Task: estimate the mBEEF result for Ti₂Au (No. 139).
Answer: N(E) within ~0.4 eV of EF 0.691 states/eV per atom

Task: estimate the mBEEF result for Co₁₀CuPd (No. 187) (periodic 1/1 multilayer).
Answer: N(E) within ~0.4 eV of EF 0.744 states/eV per atom, degree of spin polarisation around EF -63.41 % and largest atomic spin magnetic moment 1.864 Bohr magnetons

Q: What does hybrid DFT (HSE06) give for Pt₂Ag (No. 164)?
A: The N(E) within ~0.4 eV of EF is 0.639 states/eV per atom, the Hill-averaged shear modulus GH is 60.31 GPa, the VRH-averaged elastic modulus E is 164.5 GPa, the elastic tensor component C11 is 372.9 GPa, the elastic tensor component C12 is 155.9 GPa and the elastic tensor component C13 is 125.4 GPa.

Task: estimate the HSEsol result for B19 TiAu (No. 51).
Answer: N(E) within ~0.4 eV of EF 0.520 states/eV per atom, degree of spin polarisation around EF 3.04 % and largest atomic spin magnetic moment 1.085 Bohr magnetons
In the lab, it shows an ordered moment of 0.15 μB (for Ti, at 2 K, by neutron diffraction, on a polycrystal).

Q: What does DFT (r2SCAN) give for Li₄Ag (No. 87)?
A: The N(E) within ~0.4 eV of EF is 0.356 states/eV per atom.

Task: estimate the DFT (r2SCAN) result for TaVNi6 (P21/m) (2 + 2 superlattice).
Answer: N(E) within ~0.4 eV of EF 0.717 states/eV per atom

Task: estimate the DFT (PBEsol) result for TaTiNb₄Mo₆ (No. 65) (periodic 2/2 multilayer).
Answer: N(E) within ~0.4 eV of EF 0.861 states/eV per atom

Task: estimate the DFT (PBEsol) result for ordered ZrCuSn₀.₅Si₀.₅P (No. 115).
Answer: N(E) within ~0.4 eV of EF 0.202 states/eV per atom

Task: estimate the DFT (PBEsol) result for MnFe₂Si (No. 225).
Answer: N(E) within ~0.4 eV of EF 0.822 states/eV per atom, largest atomic spin magnetic moment 2.429 Bohr magnetons, magnetocrystalline anisotropy energy (positive for an easy axis) 0.000 meV per atom, MCA energy density (+ easy axis, − easy plane) 0.000 MJ/m³ and orbital magnetic moment μL of the most magnetic species 0.014 Bohr magnetons

Task: estimate the DFT (PBEsol) result for YHf2C3 (P-3m1).
Answer: N(E) within ~0.4 eV of EF 0.322 states/eV per atom

Task: estimate the DFT (PBEsol) result for Ni₂GaSiGe₂ (No. 1).
Answer: N(E) within ~0.4 eV of EF 0.262 states/eV per atom

Q: What does MVS give for CaLaTeSe (No. 123) (periodic 3/3 multilayer)?
A: The N(E) within ~0.4 eV of EF is 0.384 states/eV per atom.

Q: What does OFR2 give for ordered RhAl₀.₅In₀.₅ (No. 225) (periodic 1/1 multilayer)?
A: The N(E) within ~0.4 eV of EF is 0.454 states/eV per atom.

Q: What does DFT (PBEsol) give for ordered ScTe₀.₅Se₀.₅ (No. 160)?
A: The N(E) within ~0.4 eV of EF is 0.429 states/eV per atom.

Task: estimate the optB86b-vdW result for CaUSi₄ (No. 51) (periodic 2/2 multilayer) (remark: not the ground state).
Answer: N(E) within ~0.4 eV of EF 1.129 states/eV per atom, degree of spin polarisation around EF 29.44 % and largest atomic spin magnetic moment 1.180 Bohr magnetons

Q: What does DFT-LDA give for B2 rhodium aluminide?
A: The N(E) within ~0.4 eV of EF is 0.336 states/eV per atom.